Calculated properties

Q: What does PBEsol give for TiMn2Fe5 (I4/mmm) (+3% biaxial strain in the (001) plane) (remark: doubtful: it relaxed to a cell whose proportions differ from the given one's by over 8%)?
A: The density of states within about 0.2 eV of the Fermi energy is 1.218 states/eV per atom, the spin polarisation near the Fermi level is -18.26 %, the largest local spin magnetic moment μ$_{spin}$ is 1.639 Bohr magnetons, the elastic strain energy is 20.80 meV per atom and the half-trace of the in-plane stress tensor (compression negative) is 9.194 GPa.

Task: estimate the vdW-DF3-opt1 result for KAlSe$_2$ (I$\bar{4}$2d, No. 122).
Answer: volume per atom 27.7 Å³ per atom

Q: What does rev-vdW-DF2 give for Hg$_3$Bi$_2$S$_2$Cl$_8$ (C2/m, No. 12) (remark: doubtful)?
A: The orientationally averaged effective hole mass (harmonic average) is 3.281 m0.

Task: estimate the PBEsol result for PZT 50/50 (Pb$_2$ZrTiO$_6$) (Fm$\bar{3}$m, No. 225).
Answer: bulk modulus 180 GPa
Experimentally, PbZr0.5Ti0.5O3 (alloy) has a bulk modulus of 76 GPa (ceramic, sample possibly porous).

Task: estimate the r2SCAN result for Nb$_5$W$_4$Co (P4/mmm, No. 123) ((100)-plane biaxial strain: +1.5%) (remark: not the ground state; doubtful).
Answer: density of states within about 0.2 eV of the Fermi energy 0.712 states/eV per atom, elastic strain energy 9.305 meV per atom and half-trace of the in-plane stress tensor (compression negative) 5.729 GPa

Task: estimate the HSE06 result for Sc2Pd6B (Fm-3m) (remark: doubtful: the average over energy may be far from the value at the Fermi level itself, and can even change the other way).
Answer: density of states within about 0.2 eV of the Fermi energy 0.620 states/eV per atom

Q: What does AM05 give for NbPt2 (Immm)?
A: The density of states within about 0.2 eV of the Fermi energy is 0.551 states/eV per atom and the average Fermi velocity is 6.112 10⁵ m/s.

Task: estimate the PBEsol result for Cs2MoCl4IBr (I4mm).
Answer: volume per atom 32.0 Å³ per atom

Q: What does HSE06 give for B$_4$P$_3$As (I$\bar{4}$2m, No. 121) (uniaxial [001] strain of -3%, laterally clamped)?
A: The calculated min. direct gap is 1.618 eV.

Task: estimate the r2SCAN result for B-tantalum pentoxide ((001)-plane biaxial strain: +1%).
Answer: volume per atom 12.2 Å³ per atom
As measured, unstrained Ta2O5 (Pmmm) has a volume of 12.73 Å³/atom (diffraction).

Q: What does SevenNet-0 (machine-learned potential) give for Cu$_6$Se (R$\bar{3}$m, No. 166) (remark: doubtful: it relaxed to a cell whose proportions differ from the given one's by over 8%)?
A: The volume per atom is 12.8 Å³ per atom.

Task: estimate the HSE03 result for Ag3CuSe2 (R32) (-0.5% biaxial strain in the (11-20) plane).
Answer: calculated min. direct gap 0.613 eV, elastic strain energy 0.298 meV per atom and half-trace of the in-plane stress tensor (compression negative) -0.435 GPa